When SnSr$_{2}$S$_{3}$ [C2/c, monoclinic] is calculated with DFT-r2SCAN, the energy of formation is -1.8 eV per atom.
We ran r2SCAN+SOC on Re$_{Si}^{0}$ (6-fold site) in ReTaSi [P31m, trigonal] (27-atom simulation cell, with respect to the elemental phases) and found that its defect formation energy is 2.6 eV.
We ran DFT-HSE06 on HfYSb [P4/nmm, tetragonal] and found that its density of states within about 0.4 eV of the Fermi level is 0.595 states/eV per atom.
We ran r2SCAN+D3(BJ) on Nb$_{Hf}$ (next to 2 S, 2 Se and 2 Te) in Hf$_{2}$S$_{2}$SeTe [Pm, monoclinic] (1/8 substitution) and found that its substitution energy is 2.1 eV.
When Co$_{8}$Ti [I4/mmm, tetragonal] is calculated with SOGGA, the calculated band gap is 0.0 eV.
When gamma′-AlPt$_{3}$ is calculated with MACE-MPA-0 (machine-learned potential), the energy of formation is -0.7 eV per atom. When AlPt3 (P4/mbm) is measured, the formation enthalpy is -280 kJ/mol (quoted from the de Boer 1988 and Pretorius 1991 compilations).
When Sr$_{i}^{0}$ in MoCaSr$_{2}$N$_{4}$ [Pmn2$_{1}$, orthorhombic] (32-atom simulation cell, with respect to the elemental phases) is calculated with PET-OMat-S (machine-learned potential), the defect formation energy is 2.3 eV.
We ran DFT-HSE06 on Cd substituting for Cu in RbCuTe3 [C2/c] (1 in 6) (remark: doubtful: it includes the strain energy of another functional's geometry) and found that its substitution energy is -0.4 eV.
We ran mBEEF on Heusler AlPd$_{2}$Sc [Fm$\bar{3}$m, cubic] and found that its density of states within about 0.4 eV of the Fermi level is 0.467 states/eV per atom.
When Ag$_{Si}$ in SiN$_{2}$ [Pa$\bar{3}$, cubic] (1/16 substitution) is calculated with SOGGA, the substitution energy is 8.0 eV.
When Sc3In2Se6 [C2/m] is calculated with DFT-PBEsol, the volume is 25 Å³ per atom.
When HfCu$_{2}$Se$_{3}$ [C2/m, monoclinic] is calculated with DFT-HSE06, the lattice constant a is 19.23 Å, the lattice constant b is 3.874 Å, the lattice constant c is 6.890 Å, the density is 7.060 g/cm³, the mean distance to the nearest neighbour is 2.444 Å and the β of the conventional cell is 95.94 °.
When ZnCuIr$_{2}$ [P4mm, tetragonal] is calculated with DFT-PBEsol, the elastic Debye temperature is 351.1 K.
When the (110) HgCdS$_{2}$ surface [I$\bar{4}$2d, tetragonal] (thickness t = 8.3 Å) is calculated with DFT (LDA) (remark: doubtful: it includes the strain energy of another functional's geometry), the surface energy is 0.4 J/m².
We ran vdW-DF-cx on a neutral Ba interstitial in Ba3YFe2O9 [P-3m1] (30-atom cell) and found that its density of states within about 0.4 eV of the Fermi level is 0.220 states/eV per atom, its spin polarisation near the Fermi level is -6.11 %, its net spin moment of the cell is 14.97 μB and its largest spin moment on one atom is 3.403 μB.
We ran DFT (LDA) on Pt$_{3}$HfSe$_{5}$Te$_{3}$ [P3m1, trigonal] and found that its density of states within about 0.4 eV of the Fermi level is 0.319 states/eV per atom.
We ran optB88-vdW on Ga$_{Si}$ in Rh$_{4}$YSi$_{2}$ [P4$_{2}$/mnm, tetragonal] (1/8 substitution) and found that its density of states within about 0.4 eV of the Fermi level is 0.672 states/eV per atom.
When the (100) Pd$_{2}$Pt$_{8}$Rh surface [C2/m, monoclinic] (thickness t = 6.8 Å) is calculated with DFT-r2SCAN, the density of states within about 0.2 eV of the Fermi level is 1.569 states/eV per atom.
We ran DFT-HSE06 on the (010) surface of Cs2AuCdO [P21/m] (7.3 Å film) and found that its density of states within about 0.2 eV of the Fermi level is 0.350 states/eV per atom.
When the (010) PdRa$_{2}$O$_{3}$ surface [Immm, orthorhombic] (thickness t = 8.2 Å) is calculated with MGGAC, the ionization potential is 3.0 eV.
When Ga$_{3}$Al$_{3}$Ag$_{8}$ [Pm, monoclinic] is calculated with DFT-r2SCAN, the density is 8.139 g/cm³, the mean distance to the nearest neighbour is 2.779 Å, the lattice constant a is 5.053 Å, the lattice constant b is 2.956 Å, the lattice constant c is 15.85 Å and the β of the conventional cell is 96.37 °.
We ran DFT-HSE06 on Ag$_{Au}$ in AuHfN [R$\bar{3}$m, rhombohedral] (1/8 substitution) and found that its calculated gap between filled and empty levels is 0.036 eV.
When Li$_{i}^{0}$ in GaNiTlF$_{6}$ [P312, trigonal] (supercell of 27 atoms) is calculated with DFT-PBEsol, the net spin moment of the cell is 5 μB and the largest spin moment on one atom is 1.450 μB.
When the (100) Pd$_{3}$Se surface [I$\bar{4}$, tetragonal] (thickness t = 12.6 Å) is calculated with DFT-r2SCAN (remark: doubtful: the cells may differ in a second way, such as a distortion that only some of them made, so their differences needn't come from the stated change), the surface energy is 0.8 J/m².